Simulation summary

Crystal & Symmetry & System & Method & Remark & Result & observed \\
\hline
TbFe3Ge9 & R32 & - & GGA-PBE & - & ΔE$_{f}$ -0.12 eV atom⁻¹ & - \\
Mo2NbN3 & P-6 & +1.5% uniaxial strain along [0001] & GGA-PBEsol & - & calculated E$_{g}$ 0.00 eV & - \\
Na2Pb2Cl3I3 & P-4m2 & at 1 GPa & PBE0@PBE & - & calculated smallest valence-to-conduction band gap at the same k-point 3.542 eV & - \\
MnRuPt$_{4}$Al$_{2}$ & R-3m & - & r²SCAN & doubtful: it includes the strain energy of another functional's geometry & ΔE$_{f}$ -0.57 eV atom⁻¹ & - \\
Ga5Te3S2 & I4/mmm & at 2 GPa & PBE+D3(BJ) & - & volume strain ε$_{V}$ -3.466 % & - \\
CdGa$_{2}$Pb$_{2}$ & Cmmm & - & PBE+D3(BJ) & - & ΔE$_{f}$ 0.18 eV atom⁻¹ & - \\
InGaP2 & Pmc21 & Pm order with 67% unlike pairs & GGA-PBE & - & V/N 23.5 Å³ per atom & - \\
MgZnHfSiO$_{6}$ & R3 & - & GGA-PBE & - & mass density 6.332 g/cm3; average distance from each atom to its closest neighbor 1.891 Å; lattice parameter a 5.094 Å; unit-cell parameter c 13.73 Å; avg. NN distance at the Hf site (6 neighbors) 2.096 Å & - \\
Al5PAs2Sb2 & Cm & +2.4% uniaxial strain along [001], other dimensions held & r²SCAN & doubtful & hole conductivity effective mass (directional harmonic mean) 0.349 m_0 & - \\
Al$_{3}$As$_{2}$Sb & P3m1 & - & GGA-PBE & - & hole conductivity effective mass (directional harmonic mean) 0.219 m_0 & - \\
face-centered cubic Pt & - & - & optB88-vdW & - & V/N 15.8 Å³ per atom & volume = 15.09 Å³/atom (diffraction) \\
ordered Sn$_{0.8}$Ge$_{0.2}$Se$_{2}$ & P-3m1 & +1.2% uniaxial strain parallel to [1-100] & PBE+D3(BJ) & - & lattice parameter a 3.825 Å; unit-cell parameter c 29.66 Å; mass density 5.950 g/cm3; average distance from each atom to its closest neighbor 2.698 Å; shortest Se–X distance (X in the first shell) 2.626 Å; longest Se–X distance (X = first-shell neighbor) 2.730 Å & - \\
Pb$_{3}$HfTi$_{2}$O$_{9}$ & P4mm & - & LAK & - & calculated smallest valence-to-conduction band gap at the same k-point 2.502 eV & - \\
NaCuS & P4/nmm & (001) plane strained biaxially by +2% & WC & - & effective mass of electrons 0.10 m_0 & - \\
NiMn & P4/mmm & +1.5% uniaxial strain along [001], other dimensions held & GGA-PBEsol & doubtful & near-Fermi-level density of states (DOS, window half-width ≈ 0.4 eV) 0.946 states/eV per atom & - \\
Al2GaP2As & P3m1 & -1% uniaxial strain along [11-20] & GGA-PBE & - & lattice parameter a 3.947 Å; unit-cell parameter c 9.683 Å; mass density 3.334 g/cm3; average distance from each atom to its closest neighbor 2.398 Å; shortest P–X distance (X in the first shell) 2.387 Å; longest P–X distance (X = first-shell neighbor) 2.403 Å & - \\